Calculated properties

When Ba2MnMoO6 (Fm-3m) (+1.5% biaxial strain in the (001) plane) is calculated with DFT-PBEsol, the mean atomic volume is 13.0 Å^3/atom. In experiments on unstrained Ba2MnMoO6 (Fm-3m), the volume is 13.69 Å³/atom (diffraction).

When Cs4SnPCl3 (P-6m2, #187) is calculated with PET-MAD-S 1.6 (machine-learned potential), the mean atomic volume is 46.6 Å^3/atom.

When GeSi3 (P3m1, #156) is calculated with DFT-PBE, the mean atomic volume is 21.2 Å^3/atom.

When KLaTi2O6 (Amm2, #38) is calculated with DFT-PBEsol, the mean atomic volume is 11.8 Å^3/atom.

We ran rev-vdW-DF2 on Ag3As (Pmm2) (-1% biaxial strain in the (001) plane) and found that its mean atomic volume is 18.0 Å^3/atom.

When In5GaP6 (Pm, #6) (-3% uniaxial strain along [010]) is calculated with DFT (LDA), the mean atomic volume is 23.6 Å^3/atom.

We ran rigid-ion Morse (force field) on SnSi3O8 (C2/m, #12) and found that its mean atomic volume is 9.2 Å^3/atom.

We ran DFT-r2SCAN on NaLaZr2O6 (P4/mmm) and found that its mean atomic volume is 13.9 Å^3/atom.

When Ga2AlAs3 (Imm2, #44) is calculated with DFT-PBE, the mean atomic volume is 23.9 Å^3/atom.

We ran MACE-MPA-0 (machine-learned potential) on FeCoB2 (Pmc21, #26) (+2.4% uniaxial strain along [001]) and found that its mean atomic volume is 7.8 Å^3/atom.

When Sc2InN3 (C2/m) (-0.75% uniaxial strain along [001]) is calculated with DFT-PBEsol, the mean atomic volume is 11.6 Å^3/atom.

We ran LAK on rocksalt AgBr and found that its mean atomic volume is 26.3 Å^3/atom. As measured, it has a volume of 24.04 Å³/atom (diffraction).

We ran DFT (LDA) on In2GaAlO6 (P-6m2, #187) and found that its mean atomic volume is 11.1 Å^3/atom.

We ran SevenNet-l3i5 (machine-learned potential) on SnSiGe (Cm) (-0.8% biaxial strain in the (100) plane) and found that its mean atomic volume is 25.7 Å^3/atom.

When CaCNSb (R3m, #160) (at 1 GPa) is calculated with MACE-MPA-0 (machine-learned potential), the mean atomic volume is 21.3 Å^3/atom.

We ran DFT (LDA) on LaNdO3 (P3m1, #156) (-1.6% biaxial strain in the (0001) plane) and found that its mean atomic volume is 14.7 Å^3/atom.

We ran DFT-PBE on hexagonal Ni2In (P63/mmc) (at 2 GPa) and found that its mean atomic volume is 14.0 Å^3/atom. As measured, Ni2In (P63/mmc) at ambient pressure has a volume of 13.56 Å³/atom (diffraction).

When C40 NbSi2 (P6422, #181) (+1.5% uniaxial strain along [1-100]) is calculated with PET-OMat-S (machine-learned potential), the mean atomic volume is 14.9 Å^3/atom. Experiment gives unstrained NbSi2 (P6222) a volume of 14.60 Å³/atom (diffraction).

We ran DFT-PBEsol on GeSiO4 (P63mc, #186) (at 10 GPa) and found that its mean atomic volume is 18.1 Å^3/atom.

When Cd3Al2O6 (R3m, #160) is calculated with DFT-PBE, the mean atomic volume is 13.0 Å^3/atom.

When Ca2BiNbO6 (Amm2, #38) is calculated with r2SCAN+rVV10, the mean atomic volume is 20.6 Å^3/atom.

We ran DFT-PBE on In2PtBi2 (C2/c) (+2.4% biaxial strain in the (001) plane) and found that its mean atomic volume is 26.9 Å^3/atom.

We ran MEAM (force field) on B2 FeAl (+2% biaxial strain in the (110) plane) and found that its mean atomic volume is 12.7 Å^3/atom. Measurements on unstrained FeAl (Pm-3m) find a volume of 12.32 Å³/atom (diffraction).

We ran SevenNet-l3i5 (machine-learned potential) on B20 PtAl (P213) (at 12 GPa) and found that its mean atomic volume is 14.0 Å^3/atom.